DFT results

Ti4B2N (Pmn2_1) | r²SCAN | volumetric mass density 4.75 g/cm³ | E_hull (compound itself excluded from the hull) 14 meV atom⁻¹ | atomization energy per atom 6.25 eV per atom | density of states at the Fermi energy 0.51 per eV per atom
CsRb3KBaMg8Ga8(NO)F48·2H2O (P1) | r²SCAN | net magnetization 0.00 μB per atom
ScZn2Ga (Cmcm) | r²SCAN | formation energy -0.42 eV per atom
Pd8Te (I4/mmm) | r²SCAN | elastic shear modulus 30 GPa | elastic modulus 86 GPa
SrHfS4 (P42/mmc), (112) surface | r2SCAN+rVV10 (remark: perhaps lowered by a distortion) | E_surf 0.37 J/m^2
AgUO4 (Cmmm) | HSE | computed bandgap energy 1.45 eV
MnSO4 (Cmcm) | r2SCAN+U | cell volume per atom 12.1 Å3/atom; vs experiment: volume 12.09 Å³/atom (diffraction)
FeNb2O7 (P-1) | r2SCAN+U+rVV10 | largest atomic magnetic moment 3.99 μB | saturation magnetization 0.00 T | E(lowest non-FM order) − E(FM) -13 meV per magnetic atom
Hf10MnSb5 (I422) | r²SCAN | largest atomic magnetic moment 3.35 μB | saturation magnetization 0.00 T | unsigned degree of spin polarisation at E_F 0.00 % | E(lowest non-FM order) − E(FM) -40 meV per magnetic atom
ErYO2(SeO4) (Cc) | r2SCAN+rVV10 (remark: 4f moments left out) | net magnetization 0.00 μB per atom
MnRu2Se5 (Cmc2_1) | r2SCAN+rVV10 | computed bandgap energy 0.23 eV
ScBe4C2N (R3m) | HSE | computed bandgap energy 0.77 eV
ZnGaTe2I (Cm) | r2SCAN+rVV10 | cell volume per atom 32.0 Å3/atom
BaGe2O4 (P21/c) | PET-MAD, harmonic, on a structure that the potential relaxed and DFT didn't | frequency of the softest zone-centre optic mode with a machine-learning interatomic potential (negative when imaginary) 63 cm⁻¹ | ML-potential frequency of the top Gamma-point phonon excluding the LO shift 800 cm⁻¹ | minimum phonon frequency over cell-doubling q-points with a machine-learned interatomic potential (negative values denote imaginary frequencies) 39 cm⁻¹ | largest imaginary phonon frequency from a machine-learning potential (given as negative, 0 if none) 0 cm⁻¹ | upper limit of the phonon spectrum predicted by an ML potential 818 cm⁻¹ | ⟨ω_ph⟩ (ML potential) 328 cm⁻¹
Ba2SrFeN3 (R-3) | r²SCAN | cell volume per atom 21.4 Å3/atom
CsMn4AsS3 (Cmcm) | HSE | computed direct band gap 2.71 eV | volumetric mass density 3.86 g/cm³ | E_hull (compound itself excluded from the hull) 31 meV atom⁻¹
InC2 (C2/m) | r2SCAN+rVV10 | net magnetization 0.00 μB per atom
Y2CoVN4 (P-1), spin polarisation off | r²SCAN | volumetric mass density 6.18 g/cm³ | atomization energy per atom 5.84 eV per atom
Bi12NiO20 (C2) | r2SCAN+U | formation energy -1.29 eV per atom
In5As4P (R3m) | r2SCAN+rVV10 | computed bandgap energy 0.27 eV
CaCo2O4 (P4_122) | r²SCAN | formation energy -1.82 eV per atom
La4GdO7 (Cm) | r²SCAN | volumetric mass density 6.85 g/cm³ | E_hull (compound itself excluded from the hull) 47 meV atom⁻¹ | atomization energy per atom 6.84 eV per atom
Y2FeS5 (P1) | r2SCAN+rVV10 | cell volume per atom 19.4 Å3/atom
monoclinic lutetium nickelate | r2SCAN+U | formation energy -2.48 eV per atom